DFT results

We ran r2SCAN meta-GGA on F8Li4Mn (space group P2) and found that its maximum site-projected spin moment is 2.830 μ_B. We ran DFT (PBE) on Fe2Mo11Ni13 (space group R-3m) and found that its maximum site-projected spin moment is 2.450 μ_B. As measured, unstrained F3KNi (cubic, Pm-3m) has an ordered moment of 2.2 μB (for Ni, 4.2 K). We ran DFT (PBE) on cubic perovskite F3KNi (space group Pm-3m) (uniaxial strain ∥ [110]: +2.4%) and found that its maximum site-projected spin moment is 1.541 μ_B, its E(ε) − E(0) is 1.951 meV atom⁻¹ and its uniaxial stress (+ tensile, − compressive) is 2.098 GPa. We ran r2SCAN meta-GGA on Rb2MgFe3F12 (space group C2/m) and found that its maximum site-projected spin moment is 4.210 μ_B. When spinel Mg2O4V (FM state) is calculated with HSE06 hybrid DFT, the maximum site-projected spin moment is 1.086 μ_B. Measurements on FeLiO8S2 (P21/c) find an ordered moment of 4.33 μB (for Fe, 1.85 K, neutron powder diffraction). We ran DFT (PBE) on FeLiO8S2 (space group C2/m) and found that its maximum site-projected spin moment is 3.956 μ_B. We ran DFT (PBEsol) on S8TaTi2V (space group Cmm2) (remark: doubtful) and found that its maximum site-projected spin moment is 0.893 μ_B. As measured, unstrained MnPS1.5Se1.5 (alloy, layered rhombohedral, MnPSe3 type, R-3) has an ordered moment of 4.37 μB (for Mn, 15 K, neutron magnetic PDF). When Mn2P2S3Se3 (space group R3) (+3% biaxial strain parallel to (0001)) is calculated with DFT (PBE), the maximum site-projected spin moment is 4.119 μ_B. When Co7Lu4Sn6 (space group Im-3m) is calculated with DFT (PBE), the maximum site-projected spin moment is 0.000 μ_B. When AuCrS2 (space group R-3m) is calculated with DFT-LDA, the maximum site-projected spin moment is 2.709 μ_B. We ran rSCAN on Br2V (space group P-3m1) (fixed VI2 cell) and found that its maximum site-projected spin moment is 2.600 μ_B. Experimentally, NiBr2 (R-3m) has an ordered moment of 2 μB (for Ni). We ran LDA+U on NiBr2 (space group R-3m) and found that its maximum site-projected spin moment is 1.552 μ_B. In the lab, MnO3Ti (R3c) at ambient pressure shows an ordered moment of 3.9 μB (for Mn, at 2 K, by neutron diffraction). We ran r2SCAN meta-GGA on MnO3Ti-II (at 8 GPa) and found that its maximum site-projected spin moment is 4.399 μ_B. We ran rSCAN on a freestanding sheet of Br6CrFe (isotropic in-plane strain of -0.8%) (remark: not the ground state) and found that its maximum site-projected spin moment is 3.906 μ_B. When CoNi2TeO6 (space group R3) is calculated with AM05+U, the maximum site-projected spin moment is 2.743 μ_B. We ran DFT (PBEsol) on a freestanding sheet of Cl4CuMg and found that its maximum site-projected spin moment is 0.506 μ_B. When B4Cr3LaO12 (space group R32) is calculated with PBE+U, the maximum site-projected spin moment is 2.940 μ_B. We ran DFT (PBE) on Co4CuP8Y4 (space group Amm2) and found that its maximum site-projected spin moment is 0.500 μ_B. We ran r2SCAN meta-GGA on F5FeSc (space group Cmcm) and found that its maximum site-projected spin moment is 3.720 μ_B. We ran LDA+U on calcite-type BCrO3 and found that its maximum site-projected spin moment is 2.848 μ_B. When SrFe3Si2 (space group Imma) is calculated with DFT (PBE), the maximum site-projected spin moment is 1.810 μ_B. We ran r2SCAN meta-GGA on CoF7GaK2 (space group Imma) and found that its maximum site-projected spin moment is 2.780 μ_B. We ran HSE03 on SSeV (space group P-6m2) and found that its maximum site-projected spin moment is 1.089 μ_B. When Bi2EuO9Ta2 (space group Aea2) is calculated with PBE+U, the maximum site-projected spin moment is 6.710 μ_B. When FeLa2O6Sc (space group P4/mmm) (at 10 GPa) is calculated with r2SCAN meta-GGA (remark: doubtful), the maximum site-projected spin moment is 2.294 μ_B. When BiFeO6PbTi (space group Imm2) (+2% biaxial strain parallel to (001)) is calculated with r2SCAN meta-GGA, the maximum site-projected spin moment is 4.031 μ_B, the E(ε) − E(0) is 5.226 meV atom⁻¹ and the mean in-plane normal stress in the tension-positive convention is 3.127 GPa. We ran DFT (PBE) on Sr2Ni2Si3 (space group Cmcm) and found that its maximum site-projected spin moment is 0.000 μ_B. When BO9V5 (space group Cmc2_1) is calculated with PBE+U, the maximum site-projected spin moment is 1.940 μ_B. When Co2LiPb6 (space group P4/mbm) is calculated with DFT (PBE), the maximum site-projected spin moment is 1.310 μ_B. We ran r2SCAN meta-GGA on CdMnTe2 (space group I-42d) (remark: not the ground state) and found that its maximum site-projected spin moment is 4.413 μ_B. When Co2CsF8K (space group P4/nmm) is calculated with r2SCAN meta-GGA, the maximum site-projected spin moment is 3.190 μ_B. When CoCrFeZn (space group F-43m) is calculated with DFT-LDA (remark: doubtful: the cells may be in different spin or electronic states, so their differences needn't come from the stated change), the maximum site-projected spin moment is 1.988 μ_B.